Computed values

C17H22B10 [P-1, #2], at p = 1 GPa by HSE06+D3(BJ) => calculated direct gap E_g,dir 2.763 eV, harmonic mean of the directional hole effective masses 3.442 m0
KSrSiO3F [P-6m2, #187] by B3LYP => calculated direct gap E_g,dir 4.860 eV
Ge2Sn3ZnO6 [P4mm, #99] by DD-PBE0 => calculated direct gap E_g,dir 1.786 eV
C16H4F10N4 [P-1], at 2 GPa by HSE06+D3(BJ) => calculated direct gap E_g,dir 3.310 eV
Ba3GeO [Pnma] by PBEsol+D3(BJ) => calculated direct gap E_g,dir 0.291 eV [experiment: optical gap 0.58 eV (at an unstated temperature, by diffuse reflectance, on a polycrystal)]
Sr2OTe [P4/nmm, #129] by HSE => calculated direct gap E_g,dir 2.837 eV, harmonic mean of the directional hole effective masses 0.714 m0
Sb2O3 [P63mc, #186] by GGA-PBEsol => calculated direct gap E_g,dir 0.963 eV [experiment: Sb2O3 (orthorhombic, Pccn): optical gap 3.3 eV]
ZnInGaSe3Te [P1, #1], under uniaxial strain of -2.4% in the [100] direction by HSE => calculated direct gap E_g,dir 1.938 eV, harmonic mean of the directional hole effective masses 0.325 m0, elastic strain energy 1.798 meV/atom, tension-positive uniaxial stress -0.797 GPa
YZrNO2 [I212121], at 12 GPa by DD-PBE0 => calculated direct gap E_g,dir 4.049 eV
CdZnGe2As4 [I-4, #82], under uniaxial strain of +1.6% in the [001] direction by TPSSh => calculated direct gap E_g,dir 0.558 eV
SrAsP2 [P-1, #2], with the lattice vectors of BaAsP2 by LDA => calculated direct gap E_g,dir 0.826 eV
CdGeI4 [C2/m, #12], at p = 8 GPa by r2SCANh => calculated direct gap E_g,dir 2.505 eV
C2H8MgN2O4Te2 [P21/c, #14], at p = 8 GPa by rVV10 => calculated direct gap E_g,dir 2.083 eV
Ca3Sn2O7 [I4/mmm, #139] by GW (G0W0@r2SCAN) => calculated direct gap E_g,dir 5.115 eV
Cu2HgSnSSe3 [Cm, #8], under uniaxial strain of -0.5% in the [001] direction by HSE => calculated direct gap E_g,dir 0.457 eV
CH4N2Se [P4/nmm, #129], at p = 2 GPa by M08-SO => calculated direct gap E_g,dir 6.956 eV